## aluminium tantalate (1 0 0) surface (space group C2/m), thickness t = 11.6 Å
DFT (LDA) results
CBM depth below vacuum: 4.31 eV

## hafnium titanate (1 0 0) surface (space group C2), thickness t = 4.9 Å
DFT-PBEsol results
mean nearest-neighbor separation: 1.861 angstrom
height difference between the highest and lowest nuclei in the film: 4.068 angstrom
smallest interatomic separation: 1.784 angstrom

## MoTaCN (space group P-6m2)
WC results
density of states within about 0.4 eV of the Fermi energy: 0.436 states/eV per atom

## Pd2LaSb2 (space group P4/nmm), neutral Sb vacancy (5-fold site), pure-element reservoirs, 30-atom supercell
DFT (r2SCAN) results
remark: doubtful: it includes the strain energy of another functional's geometry
defect formation enthalpy ΔHf: 2.69 eV

## RuHfSr2O6 (space group I4/m), K substitutional on Sr, substituted fraction x = 1/6
DFT-PBEsol results
lattice parameter along the a axis: 5.626 angstrom
c lattice constant: 8.022 angstrom
average bond length at the dopant site (12 nearest neighbors): 2.865 angstrom
relative change in mean atomic volume: 0.055 %

## Al4GaPAs4 (11-20) surface (space group R3m), thickness t = 8.0 Å
DFT-PBE results
mean nearest-neighbor separation: 2.428 angstrom
height difference between the highest and lowest nuclei in the film: 6.638 angstrom
smallest interatomic separation: 2.336 angstrom

## InI (space group Cmcm), (010) surface, 6.2 Å film
SCAN results
CBM depth below vacuum: 2.58 eV

## NiFeSi4 (space group R-3m)
DFT (LDA) results
density of states within about 0.4 eV of the Fermi energy: 0.428 states/eV per atom

## InCsI2 (10-10) surface (space group P-3m1), thickness t = 4.5 Å
DFT (r2SCAN) results
remark: doubtful: it includes the strain energy of another functional's geometry
E_surf: 0.12 J m-2

## ZnHgSeTe (space group R3m)
PET-OMAD-S (machine-learned potential) results
stiffness matrix element C44: 15.61 GPa

## lanthanum hexaboride (space group Pm-3m)
DFT-PBEsol results
lattice parameter along the a axis: 4.130 angstrom
measured: a = 4.153 Å (cubic, CsCl type)

## HfTiCN (space group P4/mmm)
DFT-PBE results
lattice parameter along the a axis: 3.137 angstrom
c lattice constant: 4.493 angstrom
crystal density: 9.476 g/cm^3
mean nearest-neighbor separation: 2.219 angstrom
smallest interatomic separation: 2.219 angstrom

## GaInTeSe (space group P2/m)
DFT (LDA) results
calculated band gap: 0.00 eV

## YAlO3 (space group R-3c)
AM05 results
formation energy from the elements: -3.46 eV atom⁻¹
measured: YAlO3 (perovskite, Pnma): formation enthalpy = -1813.4 kJ/mol (298 K)

## TiAg4S4 (1 0 0) surface (space group I-42m), thickness t = 8.8 Å
DFT-PBE results
calculated band gap: 0.57 eV

## VTi2ZrSi4 (space group Pmmm)
DFT-PBE results
density of states within about 0.4 eV of the Fermi energy: 0.633 states/eV per atom

## AlGa3InAs5 (space group Imm2)
PET-MAD-S 1.6 (machine-learned potential) results
formation energy from the elements: -0.45 eV atom⁻¹

## B2 CoFe (space group Pm-3m)
DFT-PBEsol results
magnetization M: 2.26 μB per atom
measured: saturation moment per atom = 2.5 μB (ordered CsCl type, 298 K, atomically ordered, approximate value)

## TaScBa2O6 (space group Amm2), P substitutional on O (next to 2 Ta), 8.33% P substitution
DFT-PBE results
calculated largest energy gap near the Fermi level: 1.035 eV
calculated energy of the lowest unoccupied state relative to the highest occupied state: 0.000 eV
measured: undoped TaScBa2O6 (Fm-3m): band gap = 4.66 eV (powder, diffuse reflectance)

## TiZrGeSi3 (space group C2)
PET-MAD-S 1.6 (machine-learned potential) results
incompressibility: 117 GPa

## MnCdS2 (space group Pmn21)
DFT-PBE results
lattice parameter along the a axis: 4.099 angstrom
cell length b: 7.065 angstrom
c lattice constant: 6.641 angstrom
crystal density: 3.997 g/cm^3
mean nearest-neighbor separation: 2.454 angstrom
smallest interatomic separation: 2.403 angstrom

## NbSTe (space group R3m)
optB88-vdW results
remark: doubtful
density of states within about 0.4 eV of the Fermi energy: 0.760 states/eV per atom

## SnSi6Ge7 (space group R3)
DFT-PBEsol results
lattice parameter along the a axis: 10.50 angstrom
c lattice constant: 9.717 angstrom

## iron(II) chloride (1 0 0) surface (space group P42/mnm), thickness t = 8.9 Å
DFT-PBE results
remark: not the ground state
DOS spin polarization near EF: -100 %
max. atomic spin moment ms: 3.436 μ_B